Simulation summary

According to MACE-MPA-0+D3(BJ) (machine-learned potential), Bi₂YO₄Br [P4/mmm] has a volume per atom of 17 Å³/atom. When Bi2YO4Br (P4/mmm) is measured, the volume is 17.10 Å³/atom (diffraction).
According to PET-OMat-S+D3(BJ) (machine-learned potential), HgCd₃STe₃ [R3m] has a ΔEf of -0.3 eV/atom.